{"formula": "L10 PtZn", "sg": "P4/mmm", "measured": "volume = 14.40 Å³/atom (diffraction)", "xc": "GGA-PBE", "V/N [Å³ per atom]": 14.6}
{"formula": "WReS6", "sg": "P4/mmm", "xc": "PET-MAD-S 1.6 (machine-learned potential)", "elastic modulus C44 [GPa]": 14.18}
{"formula": "K2NiF4-type Sr2ZrO4", "xc": "GGA-PBEsol", "V/N [Å³ per atom]": 15.3}
{"formula": "NiCuIn", "sg": "P3m1", "xc": "GGA-PBE", "electronic density of states near the Fermi level (within about 0.2 eV) [states/eV per atom]": 0.473}
{"formula": "NbRu2Al", "sg": "P4/mmm", "case": "under +6.75% shear between [110] and [001]", "xc": "revPBE", "min. optical phonon freq. at Γ (imag. as negative) [cm^-1]": 153.0}
{"formula": "Y2Sc5InN8", "sg": "C222", "xc": "PET-OMat-S (machine-learned potential)", "V/N [Å³ per atom]": 12.6}
{"formula": "VNBr", "sg": "Cmmm", "case": "at p = 6 GPa", "xc": "HSEsol", "largest single-site spin moment (m_max) [μ_B]": 1.171}
{"formula": "Sn2Zn3SSe4", "sg": "Cm", "xc": "r²SCAN", "enthalpy of formation [eV/atom]": -0.46}
{"formula": "InGaS2", "sg": "P-6m2", "xc": "PBE+D3(BJ)", "remark": "doubtful", "average ε∞": 6.812}
{"formula": "In3AlP4", "sg": "R3m", "measured": "In3AlP4 (alloy, P63mc): band gap = 2.05 eV (nanostructure, 300 K, cathodoluminescence)", "xc": "revPBE", "computed VBM–CBM gap [eV]": 1.16}
{"formula": "Mo3WTe8", "sg": "Imm2", "case": "-1% equibiaxial strain in (010)", "xc": "r2SCAN+rVV10", "unit-cell parameter a [Å]": 3.511, "unit cell dimension b [Å]": 28.57, "lattice constant c [Å]": 6.082, "density [g/cm3]": 8.126, "mean distance to the closest neighbouring atom [Å]": 2.718, "minimum first-shell distance around Te [Å]": 2.717}
{"formula": "HfSn2SiO8", "sg": "Cmm2", "case": "-0.75% [010] uniaxial strain", "xc": "HSE06@PBE", "computed min. direct gap [eV]": 3.847}
{"formula": "AuInSe2", "sg": "P3m1", "xc": "AM05", "remark": "doubtful", "mean Fermi velocity ⟨vF⟩ [10⁵ m/s]": 3.550}
{"formula": "MoSi2-type FeAl2", "xc": "MACE-MPA-0 (machine-learned potential)", "remark": "without LO-TO splitting", "highest Γ-point phonon frequency [cm^-1]": 421}
{"formula": "InGa2As3", "sg": "Pm", "case": "Pm configuration, 50% heteroatomic pairs", "xc": "PET-MAD-S 1.6 (machine-learned potential)", "enthalpy of formation [eV/atom]": -0.40}
{"formula": "NaLiTaNbO6", "sg": "R3", "xc": "HSE06@PBE", "computed min. direct gap [eV]": 5.110}